Computed values

Compound & Space group & System & observed & Functional & Volume [Å3/atom] \\
\hline
AlLa2Si2 & Immm, no. 71 & - & - & PET-MAD-S 1.6 (machine-learned potential) & 23.3 \\
WCo2 & Fd-3m & - & - & DFT-HSE06 & 12.5 \\
LaScPt2Zn & I-4m2 & +3% biaxial strain in the (001) plane & - & DFT-r2SCAN & 21.4 \\
Ca2MgNSb & P4/mmm, no. 123 & - & - & DFT-PBEsol & 20.2 \\
C4SiTaTi2 & P3m1, no. 156 & uniaxially strained by -1.6% along [0001] & - & HSEsol & 12.3 \\
P3PbSbSn2Zn & P1, no. 1 & -0.5% isotropic strain within the (100) plane & - & DFT-HSE06 & 27.3 \\
Ag2AsN4P & I-4, no. 82 & - & - & r²SCAN+D3(BJ)-ATM & 11.8 \\
AlCuMgPt & F-43m, no. 216 & - & - & DFT-r2SCAN & 14.4 \\
Cu2HgPbS4 & I-42m & - & - & WC & 22.1 \\
RuTa5 & Cmmm, no. 65 & uniaxially strained by +4.5% along [100] & - & DFT-r2SCAN & 17.4 \\
AgScSe4Si & I-4, no. 82 & - & - & r²SCAN+SOC & 26.1 \\
AlAs2Ga2N & Imm2, no. 44 & uniaxially strained by +1.5% along [100] & - & DFT-r2SCAN & 18.2 \\
Nb2Ru3Y & P4/mmm, no. 123 & - & - & r²SCAN+SOC & 17.3 \\
Cl4Cu2Zn & P-42m, no. 111 & - & - & DFT-PBEsol & 20.8 \\
calcite CaCO3 & R-3c & +2.25% biaxial strain in the (10-10) plane & unstrained CaCO3 (R-3c): volume = 12.27 Å³/atom (diffraction) & PET-MAD-S 1.6 (machine-learned potential) & 12.6 \\
InLiSn & F-43m, no. 216 & - & volume = 24.80 Å³/atom (diffraction) & DFT-PBEsol & 22.2 \\
PtAl4Sn & P4/mmm & - & - & rev-vdW-DF2 & 20.1 \\
AlNbV & Imma, no. 74 & - & - & N12 & 15.2 \\
Ba3H4N4Sr & Imm2, no. 44 & - & - & DFT-r2SCAN & 17.5 \\
Ba3Hf2O9Pb & P-3m1, no. 164 & - & - & DFT-r2SCAN & 14.9 \\
B2NP & P-4m2, no. 115 & - & - & DFT-r2SCAN & 8.7 \\
Mg4N6NbTa & C2, no. 5 & - & - & HISS & 10.3 \\
Cu2Ti3 & I4/mmm, no. 139 & - & - & DFT-r2SCAN & 14.7 \\
MgPdZn2 & P4/mmm, no. 123 & - & - & SevenNet-0 (machine-learned potential) & 15.4 \\